{"compound": "ordered Ba0.6Sr0.4TiO3", "space_group": "C2/m", "method": "BLYP", "energy of formation [eV/atom]": -3.2}
{"compound": "zircon-type LuVO4", "method": "rVV10", "energy of formation [eV/atom]": -3.2}
{"compound": "Ba1 In2 La2 Se7", "space_group": "Pbam", "method": "B3LYP", "energy of formation [eV/atom]": -1.7}
{"compound": "Pt2 Si1", "space_group": "I4/mmm", "method": "HSE06+D3", "energy of formation [eV/atom]": -0.8, "measured": "formation enthalpy -190 kJ/mol, or -0.64 eV/atom (298.15 K, calorimetry)"}
{"compound": "RuO2", "space_group": "Pa-3", "method": "r2SCAN0", "energy of formation [eV/atom]": -1.2, "measured": "RuO2 (P42/mnm): formation enthalpy -72.8 kcal/mol (298 K)"}
{"compound": "Ni2 Si1", "space_group": "Pnma", "method": "vdW-DF2", "remark": "it relaxed far from the starting structure", "energy of formation [eV/atom]": -0.3, "measured": "formation enthalpy -33.5 kcal/mol (298 K)"}
{"compound": "Nb1 Pt3", "space_group": "P21/m", "method": "PBE+D3", "energy of formation [eV/atom]": -0.7}
{"compound": "antifluorite Be2C", "method": "r2SCAN", "energy of formation [eV/atom]": -0.3, "measured": "formation enthalpy -27.96 kcal/mol, or -0.4042 eV/atom (298.15 K)"}
{"compound": "post-perovskite CaPtO3", "method": "PBE0", "energy of formation [eV/atom]": -1.7}
{"compound": "monoclinic Na3AlF6", "method": "optB88-vdW", "energy of formation [eV/atom]": -3.4, "measured": "formation enthalpy -3297 kJ/mol (cryolite, monoclinic, 298 K)"}
{"compound": "L12 PdCu3", "space_group": "Pm-3m", "method": "HSE06", "energy of formation [eV/atom]": -0.1}
{"compound": "Na2 O2", "space_group": "P-62m", "method": "B3LYP", "energy of formation [eV/atom]": -1.2, "measured": "formation enthalpy -510.9 kJ/mol (298 K)"}
{"compound": "NdIr2", "space_group": "Fd-3m", "method": "r2SCAN+rVV10, corrected for spin-orbit coupling", "energy of formation [eV/atom]": -0.8, "measured": "formation enthalpy -202.8 kJ/mol (powder, direct synthesis calorimetry)"}
{"compound": "calcite-type GaBO3", "method": "RPBE", "energy of formation [eV/atom]": -1.9}
{"compound": "In1 Rb1 S2", "space_group": "C2/c", "method": "MS2", "energy of formation [eV/atom]": -1.0}
{"compound": "K3Cu3Th2S7", "space_group": "Cmcm", "method": "HSE06", "energy of formation [eV/atom]": -1.5}
{"compound": "CsCl-type GdRh", "method": "BEEF-vdW, with its ensemble's spread", "energy of formation [eV/atom]": -0.8, "measured": "formation enthalpy -140 kJ/mol, or -0.75 eV/atom (298 K, high temperature calorimetry)"}
{"compound": "marcasite-type FeSe2", "method": "B3LYP", "energy of formation [eV/atom]": -0.2, "measured": "formation enthalpy -108.7 kJ/mol, or -0.37553 eV/atom (298 K)"}
{"compound": "As2 Ba1 Mn2", "space_group": "I4/mmm", "method": "rVV10", "energy of formation [eV/atom]": -0.6}
{"compound": "perovskite SmCrO3", "method": "SCAN", "energy of formation [eV/atom]": -3.2}
{"compound": "Cl2 Hg1", "space_group": "Pnma", "method": "RPBE", "remark": "it relaxed far from the starting structure", "energy of formation [eV/atom]": -0.6, "measured": "formation enthalpy -55 kcal/mol (Cl2 Hg1 type, 298 K)"}
{"compound": "Cd1 Ge2 O1 S6 Sr2", "space_group": "P-421m", "method": "r2SCAN0", "energy of formation [eV/atom]": -1.5}
{"compound": "double perovskite Sr2YNbO6", "method": "PBE+D3", "energy of formation [eV/atom]": -3.2}
{"compound": "TmAu3", "space_group": "Pmmn", "method": "MS2", "energy of formation [eV/atom]": -0.7}
{"compound": "O7 Sn2 Ta2", "space_group": "Fd-3m", "method": "rev-vdW-DF2", "energy of formation [eV/atom]": -2.4}
{"compound": "Mn1 Pt1", "space_group": "P4/mmm", "method": "rev-vdW-DF2", "energy of formation [eV/atom]": -0.5}
{"compound": "B4 Cr3", "space_group": "Immm", "method": "SCAN", "energy of formation [eV/atom]": -0.3, "measured": "formation enthalpy -281.2 kJ/mol (orthorhombic, 298 K)"}
{"compound": "Nd10 O1 Se14", "space_group": "I41/acd", "method": "r2SCANh", "energy of formation [eV/atom]": -2.4}
{"compound": "PrPt2", "space_group": "Fd-3m", "method": "vdW-DF-cx", "energy of formation [eV/atom]": -1.0}
{"compound": "La4FeSb2Se10", "space_group": "Pbcm", "method": "BLYP", "energy of formation [eV/atom]": -1.2}
{"compound": "Ag2Nb(S2)(P2S6)", "space_group": "Pnma", "method": "r2SCAN", "energy of formation [eV/atom]": -0.5}
{"compound": "Li2WO3(TeO3)", "space_group": "P21/c", "method": "r2SCAN", "energy of formation [eV/atom]": -2.0}